Computed values

Task: estimate the optB88-vdW result for TaMoSiC$_{3}$ (space group P3m1, #156).
Answer: volume 12.5 Å³/atom

Task: estimate the PET-MAD-S 1.6 (machine-learned potential) result for In$_{2}$AsAlSb$_{4}$ (space group Pm, #6).
Answer: volume 33.1 Å³/atom

Task: estimate the optB88-vdW result for WP (space group I41md).
Answer: volume 14.8 Å³/atom
As measured, WP (Pnma) has a volume of 14.39 Å³/atom (diffraction).

Task: estimate the SevenNet-l3i5 (machine-learned potential) result for C16 NiZr$_{2}$.
Answer: volume 18.5 Å³/atom
Experiment gives NiZr2 (I4/mcm) a volume of 18.47 Å³/atom (diffraction).

Task: estimate the hybrid DFT (HSE06) result for La$_{6}$MnZnN$_{2}$ (space group I4/mmm, #139) (remark: doubtful).
Answer: volume 25.6 Å³/atom

Q: What does Tersoff (force field) give for BeO (space group Pm$\bar{3}$n, #223) (under 10 GPa)?
A: The volume is 9.2 Å³/atom.
In the lab, BeO (P63mc) at ambient pressure shows a volume of 6.90 Å³/atom (diffraction).

Q: What does DFT (r2SCAN) give for SnPb$_{3}$Se$_{3}$Te (space group R3m, #160)?
A: The volume is 33.5 Å³/atom.

Task: estimate the SevenNet-0 (machine-learned potential) result for NiZrF$_{6}$ (space group R$\bar{3}$, #148).
Answer: volume 16.7 Å³/atom

Q: What does r2SCAN+SOC give for TiV$_{4}$AlC$_{2}$ (space group P$\bar{6}$m2, #187)?
A: The volume is 12.1 Å³/atom.

Q: What does DFT (r2SCAN) give for Hf2Al (space group P63/mmc)?
A: The volume is 19.7 Å³/atom.

Q: What does DFT-LDA give for Sn$_{2}$Sc$_{2}$S$_{5}$ (space group P$\bar{3}$m1, #164)?
A: The volume is 21.4 Å³/atom.

Task: estimate the PBEsol+D3 result for MgBeGe$_{2}$As$_{2}$P$_{2}$ (space group C2, #5).
Answer: volume 20.4 Å³/atom

Task: estimate the DFT (PBEsol) result for CaHfIr (space group P4/nmm, #129).
Answer: volume 23.8 Å³/atom

Task: estimate the DFT (r2SCAN) result for SrGeNb2O8 (space group C2/m) (-3% biaxial strain in the (001) plane).
Answer: volume 14.4 Å³/atom

Task: estimate the PET-OMat-S (machine-learned potential) result for Zn$_{3}$S$_{2}$Te (space group I$\bar{4}$m2, #119).
Answer: volume 23.1 Å³/atom

Task: estimate the DFT (r2SCAN) result for In$_{5}$GaP$_{5}$As (space group P3m1, #156) (+2% (11$\bar{2}$0) biaxial strain).
Answer: volume 26.0 Å³/atom